First-principles data

[DFT-PBEsol] β-Sn [I41/amd], (100) surface, 14.8 Å film: computed band gap = 0.0 eV [measured: bulk Sn (I41/amd): band gap = 0 eV (a metal, no gap)]
[DFT-PBEsol] MgBeO2 [P3m1, no. 156], (11-20)-oriented surface, 10.5 Å film: computed band gap = 3.5 eV
[PBE+D3(BJ)] rhombohedral Bi [R-3m], (11-20) surface, 13.7 Å film: computed band gap = 0.0 eV [measured: bulk Bi (R-3m): smallest direct gap = 0.01 eV (semimetal, gap at L point, approximate)]
[HSEsol] HgSnNP [P3m1, no. 156], (11-20)-oriented surface, 7.9 Å film: computed band gap = 1.3 eV
[DFT-PBE] Cu2ZnHfSe4 [C2, no. 5]: computed band gap = 1.1 eV
[DFT-PBEsol] SnS2 [Fd-3m], (001) surface, 5.2 Å film: computed band gap = 1.3 eV [measured: bulk SnS2 (CdI2 type, P-3m1): band gap = 2.22 eV (single crystal, 300 K, indirect, allowed transitions, optical absorption)]
[hybrid DFT (HSE06)] MoPb2 [P6422, no. 181], (0001)-oriented surface, 5.0 Å film: computed band gap = 0.0 eV
[HSE06@PBE] InGaS2 [R3m], sheet, 4 layers: computed band gap = 1.7 eV
[hybrid DFT (HSE06)] β-InSe [P63/mmc]: computed band gap = 1.2 eV [measured: band gap = 1.34 eV (single crystal, 17 K, optical absorption edge)]
[hybrid DFT (HSE06)] GeAsSe [Pnna, no. 52]: computed band gap = 2.0 eV
[hybrid DFT (HSE06)] θ-Al2O3 [C2/m, no. 12], (1 0 0)-oriented surface, 11.5 Å film: computed band gap = 6.2 eV [measured: bulk Al2O3 (θ, C2/m): band gap = 7.4 eV]
[HSEsol] HfTiV2O8 [P1, no. 1]: computed band gap = 1.9 eV
[GW (G0W0@PBE)] zinc-blende AlP [F-43m, no. 216]: computed band gap = 2.3 eV [measured: band gap = 2.5 eV (300 K)]
[DFT-PBEsol] β1-NiZn: computed band gap = 0.0 eV
[HSE06@PBE] InGaN2 [P3m1, no. 156], (11-20)-oriented surface, 6.7 Å film: computed band gap = 1.8 eV [measured: In0.5Ga0.5N (alloy, wurtzite, P63mc): band gap = 1.75 eV (film, 295 K, optical absorption)]
[GW (G0W0@PBE)] Li2VBiO6 [R3, no. 146]: computed band gap = 2.2 eV